DFT results

When the (110) surface plane of TiO<sub>2</sub>(B) in No. 12 (3.6 Å thick) is calculated with PBEsol, the ionization energy is 7.54 eV. In experiments on TiO2 (P42/mnm), the ionisation energy is 7.67 eV (single crystal, (110) face, UPS work function plus XPS valence-band edge).
When a neutral Pt vacancy in NiAs-type PtSn in P63/mmc (32-atom cell) is calculated with TPSS, the density of electronic states g(E) within roughly 0.4 eV on either side of the Fermi level is 0.385 states/eV per atom.
We ran PBE+D3(BJ) on a neutral Mo-on-Nb antisite in trigonal NbMoSe<sub>2</sub>S<sub>2</sub> in No. 156 (supercell size: 24 atoms) and found that its average outward breathing displacement of the defect's nearest neighbours is -0.034 Å and its maximum displacement of a host atom from its unrelaxed position is 0.042 Å.
When the (100) surface plane of tetragonal ZrCuSiAs in No. 129 (9.1 Å thick) is calculated with PBEsol, the E<sub>vac</sub> − E<sub>F</sub> is 4.56 eV.
When a neutral missing Rb atom (14-fold site) in orthorhombic Rb<sub>2</sub>K<sub>3</sub>Ba<sub>3</sub> in No. 51 (supercell size: 32 atoms) is calculated with PBEsol, the density of electronic states g(E) within roughly 0.4 eV on either side of the Fermi level is 1.224 states/eV per atom.
When a sheet of BN in P-6m2 (1 layer) is calculated with PET-MAD-S 1.6 (machine-learned potential) (remark: doubtful: it includes the strain energy of another functional's geometry), the formation energy per atom is -1.39 eV/atom.
We ran PBEsol on a neutral Gd vacancy in GdScFe4 in F-43m (24-atom cell) (remark: not the ground state) and found that its average outward breathing displacement of the defect's nearest neighbours is -0.082 Å and its maximum displacement of a host atom from its unrelaxed position is 0.378 Å.
We ran r2SCAN+rVV10 on a Bi substitutional on Ge in tetragonal ordered Si<sub>0.5</sub>Ge<sub>0.25</sub>Sn<sub>0.25</sub> in No. 115 (+2.4% biaxial strain in the (001) plane, 1/8 doping) and found that its theoretical HOMO-LUMO energy gap ΔE<sub>HL</sub> is 0.000 eV.
When the (11-20) surface of InGaPSb in R3m (4.2 Å film) is calculated with PBEsol, the average nearest-neighbor distance ⟨d<sub>NN</sub>⟩ is 2.445 Å, the vertical distance between the film's topmost and bottommost nuclei is 3.205 Å and the minimum distance between any two atoms is 2.294 Å.
When a sheet of WMoSe3S is calculated with PBE (remark: doubtful), the ionization energy is 5.16 eV.
We ran rev-vdW-DF2 on monoclinic PdNi<sub>3</sub>Ge<sub>2</sub>Si<sub>2</sub> in No. 6 and found that its density of electronic states g(E) within roughly 0.4 eV on either side of the Fermi level is 0.300 states/eV per atom.
When an isolated sheet of orthorhombic SnO in No. 31 (N = 2 layers) is calculated with optB88-vdW, the E<sub>vac</sub> − E<sub>CBM</sub> is 3.31 eV. In experiments on SnO (P4/nmm), the electron affinity is 3.8 eV (printed film about 4 nm thick, UPS).